DFT results

LaPdSiN (P4/nmm, tetragonal)
functional: r2SCAN
volume: 16.7 Å³/atom

Ca₈Y (I4/mmm, tetragonal)
functional: r2SCAN
volume: 41.8 Å³/atom

Sc4CuZn2Ga (R-3m)
functional: r2SCAN
volume: 18.1 Å³/atom

CeMoN₃ (Pnma, orthorhombic)
functional: r2SCAN
volume: 12.1 Å³/atom

HoCu₃Fe₄O₁₂ (Im3̄, cubic)
functional: r2SCAN+U
volume: 10.0 Å³/atom
expt.: volume = 9.78 Å³/atom (300 K, diffraction)

Cs₂HgU₃S₈ (Cm, monoclinic)
functional: r2SCAN+rVV10
volume: 32.9 Å³/atom

FrCr₅S₈ (C2/m, monoclinic)
functional: r2SCAN
volume: 19.5 Å³/atom

BaPt₃As₃ (Pm3̄n, cubic)
functional: r2SCAN
volume: 23.3 Å³/atom

Cs₂VAt₅ (Fmm2, orthorhombic)
functional: r2SCAN+rVV10
volume: 50.2 Å³/atom

WPdPt₄ (Pmmm, orthorhombic)
functional: r2SCAN
volume: 15.2 Å³/atom

TaNbCTe2 (P3m1)
functional: r2SCAN+rVV10
volume: 19.8 Å³/atom

NbPt (P4/mmm, tetragonal)
functional: r2SCAN
volume: 16.1 Å³/atom

FeCo6 (R-3)
functional: r2SCAN
volume: 11.1 Å³/atom

TlBi₂PuO₈ (C2/m, monoclinic)
functional: r2SCAN
volume: 15.9 Å³/atom

CaZnIrO₅ (C2/c, monoclinic)
functional: r2SCAN
volume: 12.3 Å³/atom

Rb₆I₅Cl (C2/m, monoclinic)
functional: r2SCAN+rVV10
volume: 46.2 Å³/atom